Calculated properties

PBE+U run on CdCo2B2O7 in R3c finished: total magnetic moment per atom = 0.17 μ_B/atom
DFT-PBE run on T′-Pr2CuO4, under biaxial strain of -1% in the (001) plane finished: a = 3.931 Å, unit cell dimension c = 11.99 Å, density = 7.337 g/cc, average nearest-neighbor distance = 2.175 Å, shortest Cu–X distance (X in the first shell) = 1.965 Å, maximum first-shell Cu–neighbour separation r_max = 1.965 Å; vs expt.: unstrained Pr2CuO4 (I4/mmm): a = 3.961, c = 12.22 Å (298 K, powder XRD)
DFT-PBEsol run on Ta2NbP3 in P-62m finished: density = 9.762 g/cc, average nearest-neighbor distance = 2.520 Å, a = 5.696 Å, unit cell dimension c = 6.631 Å, average distance from the P site to its 5 nearest neighbors = 2.520 Å
DFT-PBE run on Cs2BaPbCl6 in P4/mmm, at 6 gigapascals finished: hole effective mass (harmonic mean over directions) = 0.249 m_e